Simulation summary

AlB2-type ZrB2 (space group P6/mmm), at 2.5 GPa / PET-OMAD-S (machine-learned potential) (remark: without LO-TO splitting) / ω$_{max}$(Γ): 751 cm⁻¹
hexagonal Na3P (space group P63/mmc), +2% biaxial strain in the (0001) plane / DFT-PBEsol (remark: without LO-TO splitting) / ω$_{max}$(Γ): 227 cm⁻¹
hexagonal delafossite CuO$_{2}$Y / PET-OMAD-S (machine-learned potential) (remark: without LO-TO splitting) / ω$_{max}$(Γ): 727 cm⁻¹
2H-SnS2 (space group P-3m1), +1% biaxial strain in the (0001) plane / DFT (LDA) (remark: without LO-TO splitting) / ω$_{max}$(Γ): 329 cm⁻¹ [measured: unstrained SnS2 (P-3m1): highest zone-centre phonon 339 cm⁻¹ (single crystal, room-temperature far-infrared reflectivity)]
BeS$_{2}$Zn (space group P$\bar{4}$m2, No. 115) / MACE-MPA-0 (machine-learned potential) (remark: without LO-TO splitting) / ω$_{max}$(Γ): 512 cm⁻¹
As$_{2}$BaPb$_{2}$ (space group P$\bar{3}$m1, No. 164) / DFT-PBE (remark: without LO-TO splitting) / ω$_{max}$(Γ): 127 cm⁻¹
MgSe$_{3}$Zn$_{2}$ (space group I$\bar{4}$m2, No. 119) / DFT (LDA) (remark: without LO-TO splitting) / ω$_{max}$(Γ): 330 cm⁻¹
LiTe$_{2}$Y (space group R$\bar{3}$m, No. 166) / DFT (LDA) (remark: without LO-TO splitting) / ω$_{max}$(Γ): 230 cm⁻¹
wurtzite boron phosphide / GFN1-xTB (tight binding) (remark: without LO-TO splitting) / ω$_{max}$(Γ): 789 cm⁻¹ [measured: BP (zinc blende, F-43m): highest zone-centre phonon 794 cm⁻¹ (300 K, Raman scattering)]
Al$_{2}$Nb$_{3}$W$_{3}$ (space group R32, No. 155) / DFT-r2SCAN (remark: without LO-TO splitting) / ω$_{max}$(Γ): 322 cm⁻¹
C$_{3}$HfTi$_{2}$ (space group I4/mmm, No. 139) / SevenNet-l3i5 (machine-learned potential) (remark: without LO-TO splitting) / ω$_{max}$(Γ): 716 cm⁻¹
NaGe2 (space group P-3m1), on the lattice of SrGe2 / DFT-PBEsol (remark: without LO-TO splitting) / ω$_{max}$(Γ): 235 cm⁻¹
TiAl3-type TlPd3 (space group I4/mmm) / DFT-PBEsol (remark: without LO-TO splitting) / ω$_{max}$(Γ): 193 cm⁻¹
IrPt$_{2}$Rh (space group P3m1, No. 156) / DFT-PBEsol (remark: without LO-TO splitting) / ω$_{max}$(Γ): 228 cm⁻¹
D022 niobium trialuminide (space group I4/mmm, No. 139), uniaxially strained by +1% along [110] / PET-MAD-S 1.6 (machine-learned potential) (remark: without LO-TO splitting) / ω$_{max}$(Γ): 349 cm⁻¹
alpha-germanium monotelluride / PET-OMAD-S (machine-learned potential) (remark: without LO-TO splitting) / ω$_{max}$(Γ): 108 cm⁻¹ [measured: highest zone-centre phonon 123 cm⁻¹ (Raman)]
LuNi2B2C (space group I4/mmm) / DFT-PBEsol (remark: without LO-TO splitting) / ω$_{max}$(Γ): 1310 cm⁻¹
NiAg3 (space group P-6m2) / DFT-PBEsol (remark: without LO-TO splitting) / ω$_{max}$(Γ): 230 cm⁻¹
AlCNTa (space group P3m1, No. 156) / DFT-PBEsol (remark: without LO-TO splitting) / ω$_{max}$(Γ): 730 cm⁻¹
C$_{2}$K$_{2}$Pd (space group P$\bar{3}$m1, No. 164), uniaxially strained by +1% along [0001] / DFT-PBEsol (remark: without LO-TO splitting) / ω$_{max}$(Γ): 1803 cm⁻¹ [measured: unstrained C2K2Pd (P-3m1): highest zone-centre phonon 1850 cm⁻¹ (powder, Raman)]
AlB2-type niobium diboride (space group P6/mmm, No. 191) / DFT-PBEsol (remark: without LO-TO splitting) / ω$_{max}$(Γ): 810 cm⁻¹
cesium hexaiodotellurate (space group Fm$\bar{3}$m, No. 225), under 1 GPa / DFT (LDA) (remark: without LO-TO splitting) / ω$_{max}$(Γ): 176 cm⁻¹
ordered Ge$_{0.25}$Si$_{0.75}$ (space group P3m1, No. 156), ε$_{biax}$ = +0.8% in the (0001) plane / DFT-PBEsol (remark: without LO-TO splitting) / ω$_{max}$(Γ): 482 cm⁻¹ [measured: Ge0.25Si0.75 (diamond-type random alloy, Fd-3m): highest zone-centre phonon 502 cm⁻¹ (film, 300 K, Raman scattering)]
rock-salt CsF (space group Fm-3m) / DFT-PBEsol (remark: without LO-TO splitting) / ω$_{max}$(Γ): 118 cm⁻¹ [measured: CsF (Fm-3m): highest zone-centre phonon 127 cm⁻¹ (film, far-infrared transmission)]
lutetium (space group P6$_{3}$/mmc, No. 194) / PET-MAD-S 1.6 (machine-learned potential) (remark: without LO-TO splitting) / ω$_{max}$(Γ): 107 cm⁻¹
B2 InPd / SevenNet-0 (machine-learned potential) (remark: without LO-TO splitting) / ω$_{max}$(Γ): 111 cm⁻¹
zinc-blende aluminium phosphide, uniaxially strained by +1% along [111] / DFT-PBEsol (remark: without LO-TO splitting) / ω$_{max}$(Γ): 433 cm⁻¹ [measured: unstrained AlP (F-43m): zone-centre TO phonon 13.2 THz, or 440.3 cm⁻¹]
InGaN2 (space group R3m), +1.2% uniaxial strain along [0001] / DFT-PBEsol (remark: without LO-TO splitting) / ω$_{max}$(Γ): 638 cm⁻¹
Ga$_{2}$LiPd (space group Fm$\bar{3}$m, No. 225), lattice fixed to that of LiPdAl$_{2}$ / DFT-PBEsol (remark: without LO-TO splitting) / ω$_{max}$(Γ): 368 cm⁻¹
OsRe$_{3}$ (space group Pm$\bar{3}$n, No. 223) / DFT-PBEsol (remark: without LO-TO splitting) / ω$_{max}$(Γ): 259 cm⁻¹
C$_{2}$Hf$_{2}$NTi (space group P$\bar{3}$m1, No. 164) / DFT-r2SCAN (remark: without LO-TO splitting) / ω$_{max}$(Γ): 674 cm⁻¹
C$_{3}$Ta$_{2}$Zr (space group I4/mmm, No. 139) / DFT-PBEsol (remark: without LO-TO splitting) / ω$_{max}$(Γ): 655 cm⁻¹